DFT results

tetragonal Hf₂In (#140) by r2SCAN+rVV10 => formation energy per atom -0.12 eV per atom
monoclinic Cu₂HgSnTe₂Se₂ (#5) by DFT-HSE06 => calculated energy band gap 0.37 eV
ZnGaAlSe4 (I-4) by an optimally tuned hybrid (PBE-based, with a spin-orbit correction) => calculated smallest vertical gap minus fundamental gap at the optimally tuned hybrid level 0.00 eV
Sr4Zn3Al (Pmm2) by DFT-r2SCAN => density 3.74 g cm⁻³, formation energy ΔE_cp relative to the most competing phases 19 meV per atom, cohesive energy E_c 2.09 eV per atom, density of states at the Fermi level 0.75 per eV per atom
tetragonal lanthanum copper oxytelluride (LaCuOTe) (#129), (102) surface plane by the study of adsorption in HSE06+D4 (starting from r2SCAN's structures) => E_ads of CO (HSE06+D4) -0.50 eV
orthorhombic ZrPdSb (#62) by DFT-r2SCAN => lowest formation energy of an A_B + B_A antisite defect pair 2.01 eV
PbBi2Se4 (R-3m) by r2SCAN+rVV10 => K_0 37 GPa
ilmenite CoMnO₃ by r2SCAN+U => cell volume per atom 9.7 A^3/atom
pyrochlore neodymium zirconium oxide by PBEsol, at 300 K with vibrations => mean atomic volume at room temperature from the PBEsol functional with lattice vibrations 13.91 A^3/atom [experiment: volume 13.86 Å³/atom (diffraction)]
rhombohedral TmBiTe₃ (#160) by r2SCAN+D4 => K_0 28 GPa
Al(SH)S (Cmc21) by DFT-HSE06 => calculated energy band gap 2.81 eV
ScGa7Al24N32 (Cm) by r2SCANh => formation energy per atom -1.44 eV per atom
cubic Zr₆Rh₇Ga₁₆(210) (#225) by DFT-PBEsol => E_surf 1.73 J/m²
monoclinic K₃Eu(PO₄)₂ (#11) by DFT-r2SCAN => particle elongation (Gibbs–Wulff construction) 1.09, equilibrium crystal shape (ECS) flatness 1.55, area fraction of the dominant facet family in the Wulff shape 39 %, Wulff-averaged surface energy 0.52 J/m², formation energy at a particle size of 5 nm -2.633 eV per atom, degree of sphericity of the equilibrium crystal habit 0.85
Ru5Rh (Cm) by DFT-r2SCAN => K_0 330 GPa
CdSnSb2 (I-42d), interstitial Mg by a hydrogen-like model (on r2SCAN+rVV10's band mass) (remark: a hydrogen-like estimate) => donor transition level below the conduction band minimum 0.00 eV, deepest defect transition level, from the nearer of the VBM and CBM 0.01 eV